DFT results

Task: estimate the HSE06+D3 result for Li2(NH2)Br [Pmmn].
Answer: calculated electronic band gap 5.03 eV

Q: What does r2SCAN give for rhombohedral Ti5Al2C3 (titanium aluminum carbide) [#166]?
A: The calculated electronic band gap is 0.00 eV.

When GaTe (P63/mmc) is measured, the smallest direct gap is 1.45 eV (film, optical transmission).
Q: What does HSE06 give for hexagonal GaTe [P63/mmc]?
A: The calculated electronic band gap is 0.90 eV.

Q: What does HSE06 give for monoclinic KSrGeF7 [#5]?
A: The calculated electronic band gap is 7.57 eV.